Simulation summary

Task: estimate the HSE06 hybrid DFT result for a neutral vacancy on the Al sublattice (V_Al) in Li2GaAlO4 (lithium gallium aluminum oxide) [C2/m, No. 12] (32-atom cell).
Answer: calculated largest spacing between adjacent energy levels near the Fermi level 5.064 eV, calculated HOMO-LUMO gap 0.000 eV, net spin magnetisation per cell 3 μ_B and maximum local spin moment 0.452 μ_B

Q: What does HSE06+D3(BJ) give for a substitutional Zn impurity at the Mg site (Zn_Mg) in a sheet of MgI2 (magnesium iodide) (1 in 12)?
A: The calculated largest spacing between adjacent energy levels near the Fermi level is 3.858 eV and the calculated HOMO-LUMO gap is 3.858 eV.

Q: What does GGA-PBE give for neutral Te on the Se site (Te_Se) in Zn4TeSe3 [P-43m, No. 215] (32-atom cell)?
A: The calculated largest spacing between adjacent energy levels near the Fermi level is 0.959 eV and the calculated HOMO-LUMO gap is 0.959 eV.

Task: estimate the GGA-PBE result for GaAlN2 (gallium aluminum nitride) [Cm, No. 8].
Answer: calculated largest spacing between adjacent energy levels near the Fermi level 2.941 eV and calculated HOMO-LUMO gap 2.941 eV

When TaLiO3 (R3c) is measured, the band gap is 4.7 eV.
Q: What does GGA-PBE give for ferroelectric TaLiO3 [R3c, No. 161]?
A: The calculated largest spacing between adjacent energy levels near the Fermi level is 3.841 eV and the calculated HOMO-LUMO gap is 3.841 eV.

In the lab, Cd0.5Zn0.5S0.5Se0.5 (wurtzite, P63mc) shows a band gap of 2.45 eV (film, 300 K, optical transmission).
Task: estimate the r2SCAN meta-GGA result for CdZnSSe [Cm] (under +1.5% of biaxial strain in the (11-20) plane (on the ordered crystal's own axes)).
Answer: calculated largest spacing between adjacent energy levels near the Fermi level 1.281 eV and calculated HOMO-LUMO gap 1.281 eV

Q: What does GGA-PBEsol give for a substitutional Al impurity at the Si site (Al_Si) in Ge2Si [C2/m, No. 12] (12.5% Al)?
A: The calculated largest spacing between adjacent energy levels near the Fermi level is 0.260 eV and the calculated HOMO-LUMO gap is 0.000 eV.

Task: estimate the GGA-PBEsol result for Sn substituting for Bi (site 1 of 2) in Bi2FeAlO6 [R3] (1 in 8) (remark: doubtful).
Answer: calculated largest spacing between adjacent energy levels near the Fermi level 0.504 eV and calculated HOMO-LUMO gap 0.087 eV

When undoped NiPS3 (C2/m) is measured, the band gap is 1.6 eV.
Task: estimate the B3LYP result for a neutral S-on-Ni antisite in NiPS3 [C2/m] (30-atom cell).
Answer: calculated largest spacing between adjacent energy levels near the Fermi level 2.012 eV, calculated HOMO-LUMO gap 2.012 eV, net spin magnetisation per cell 2 μ_B and maximum local spin moment 1.425 μ_B

Task: estimate the HSE06 hybrid DFT result for a substitutional Ge impurity at the Sc site (Ge_Sc) in YScAl2O6 (yttrium scandium aluminum oxide) [R3, No. 146] (1 in 4).
Answer: calculated largest spacing between adjacent energy levels near the Fermi level 3.139 eV, calculated HOMO-LUMO gap 1.696 eV, net spin magnetisation per cell 1 μ_B and maximum local spin moment 0.158 μ_B

In the lab, undoped MgSiN2 (Pna21) shows a band gap of 5.6 eV (X-ray emission and absorption).
Task: estimate the HSE06@PBE result for Zn substituting for Mg in orthorhombic MgSiN2 [Pna21] (1 in 8).
Answer: calculated largest spacing between adjacent energy levels near the Fermi level 5.166 eV and calculated HOMO-LUMO gap 5.166 eV

Task: estimate the HSE06+D3(BJ) result for MgCdSn2O6 (magnesium cadmium tin oxide) [R3, No. 146].
Answer: calculated largest spacing between adjacent energy levels near the Fermi level 3.372 eV and calculated HOMO-LUMO gap 3.372 eV

Task: estimate the DFT-LDA result for a neutral vacancy on the Al sublattice (V_Al) (site 2 of 2) in InGa2Al2As5 (indium gallium aluminum arsenide) [Imm2, No. 44] (30-atom cell).
Answer: calculated largest spacing between adjacent energy levels near the Fermi level 0.469 eV and calculated HOMO-LUMO gap 0.000 eV

In the lab, ZrTiO4 (alloy, Pbcn) shows a band gap of 3.65 eV (diffuse reflectance at room temperature).
Task: estimate the GGA-PBEsol result for ZrTiO4 (zirconium titanium oxide) [I4_1/a, No. 88].
Answer: calculated largest spacing between adjacent energy levels near the Fermi level 3.151 eV and calculated HOMO-LUMO gap 3.151 eV

Measurements on undoped In2Ge2O7 (C2/m) find a band gap of 4.43 eV.
Task: estimate the HSE06@PBE result for a neutral O vacancy (4-fold site) in In2Ge2O7 [Fd-3m] (44-atom cell).
Answer: calculated largest spacing between adjacent energy levels near the Fermi level 2.282 eV and calculated HOMO-LUMO gap 2.282 eV

When CsH (Fm-3m) is measured, the band gap is 4.4 eV (at zero pressure).
Task: estimate the HSE06@PBE result for rock-salt CsH [Fm-3m].
Answer: calculated largest spacing between adjacent energy levels near the Fermi level 3.169 eV and calculated HOMO-LUMO gap 3.169 eV

In experiments on undoped Si3N4 (amorphous), the band gap is 5.0 eV (approximate value).
Task: estimate the r²SCAN+rVV10 result for a neutral Li interstitial (Li_i) in willemite-II Si3N4 (28-atom cell).
Answer: calculated largest spacing between adjacent energy levels near the Fermi level 4.262 eV and calculated HOMO-LUMO gap 0.000 eV

Task: estimate the GGA-PBE result for a neutral vacancy on the O sublattice (V_O) (next to 2 Mn and 1 Zn) in Zn2Mn3O8 (zinc manganese oxide) [P6_3mc, No. 186] (26-atom cell) (remark: doubtful: the moment doesn't fit the electron count, so bands are partly filled on this k-mesh).
Answer: calculated largest spacing between adjacent energy levels near the Fermi level 0.540 eV and calculated HOMO-LUMO gap 0.000 eV

Experimentally, undoped Al4C3 (R-3m) has a band gap of 2.3 eV (single crystal, optical absorption).
Q: What does PBE+D3 give for a neutral Al interstitial in rhombohedral Al4C3 [R-3m] (28-atom cell)?
A: The calculated largest spacing between adjacent energy levels near the Fermi level is 0.628 eV and the calculated HOMO-LUMO gap is 0.000 eV.

Task: estimate the HSE06@PBE result for neutral Be on the Mg site (Be_Mg) in BeMgO2 (beryllium magnesium oxide) [P3m1, No. 156] (36-atom cell).
Answer: calculated largest spacing between adjacent energy levels near the Fermi level 6.101 eV and calculated HOMO-LUMO gap 6.101 eV

Task: estimate the HSE06 hybrid DFT result for 2H-MoS2 [P63/mmc].
Answer: calculated largest spacing between adjacent energy levels near the Fermi level 1.454 eV and calculated HOMO-LUMO gap 1.454 eV

As measured, Cu2O (Pn-3m) has a band gap of 2.0 eV (cuprite).
Task: estimate the DFT-LDA result for cuprite (Cu2O).
Answer: calculated largest spacing between adjacent energy levels near the Fermi level 0.536 eV and calculated HOMO-LUMO gap 0.536 eV

Task: estimate the HSE06@PBE result for Al6PAs5 [Cm, No. 8].
Answer: calculated largest spacing between adjacent energy levels near the Fermi level 2.058 eV and calculated HOMO-LUMO gap 2.058 eV

Task: estimate the HSEsol result for a substitutional C impurity at the Ge site (C_Ge) (site 5 of 6) in Ge3Si5 [R3m, No. 160] (1 in 18).
Answer: calculated largest spacing between adjacent energy levels near the Fermi level 0.946 eV and calculated HOMO-LUMO gap 0.946 eV

Q: What does GGA-PBE give for a substitutional Cl impurity at the O site (Cl_O) (site 4 of 4) in GeSi3O8 [Pmmm, No. 47] (6.25% Cl)?
A: The calculated largest spacing between adjacent energy levels near the Fermi level is 2.374 eV and the calculated HOMO-LUMO gap is 0.000 eV.

Task: estimate the r²SCAN+rVV10 result for Mg2Cd3ZnTe6 (magnesium cadmium zinc telluride) [C222, No. 21].
Answer: calculated largest spacing between adjacent energy levels near the Fermi level 1.810 eV and calculated HOMO-LUMO gap 1.810 eV

Q: What does LAK give for CoRh2O4 (cobalt rhodium oxide) [I4_1/amd, No. 141]?
A: The calculated largest spacing between adjacent energy levels near the Fermi level is 1.134 eV and the calculated HOMO-LUMO gap is 1.134 eV.

Experiment gives Si0.5Ge0.5 (alloy, amorphous) an optical gap of 1.43 eV (film, hydrogenated a-Si,Ge:H, about 50 at.% Ge, magnetron sputtered, Tauc plot).
Task: estimate the GGA-PBE result for P substituting for Ge in SiGe [R-3m] (under -1% of biaxial strain in the (0001) plane ({111} on the underlying cubic axes), 1 in 14).
Answer: calculated largest spacing between adjacent energy levels near the Fermi level 0.296 eV and calculated HOMO-LUMO gap 0.000 eV

Task: estimate the BLYP result for a neutral vacancy on the In sublattice (V_In) in LiInTi2O6 (lithium indium titanium oxide) [R3, No. 146] (40-atom cell).
Answer: calculated largest spacing between adjacent energy levels near the Fermi level 3.034 eV and calculated HOMO-LUMO gap 0.000 eV

Task: estimate the r2SCAN meta-GGA result for GaIn3Te2Se2 [P3m1, No. 156].
Answer: calculated largest spacing between adjacent energy levels near the Fermi level 0.544 eV and calculated HOMO-LUMO gap 0.544 eV

Task: estimate the r2SCAN meta-GGA result for Si substituting for Ge (site 1 of 2) in SnGe3Se8 [P-4] (1 in 6).
Answer: calculated largest spacing between adjacent energy levels near the Fermi level 1.752 eV and calculated HOMO-LUMO gap 1.752 eV

Task: estimate the HSE06 hybrid DFT result for Pb2ZrTiO6 [P4mm].
Answer: calculated largest spacing between adjacent energy levels near the Fermi level 3.496 eV and calculated HOMO-LUMO gap 3.496 eV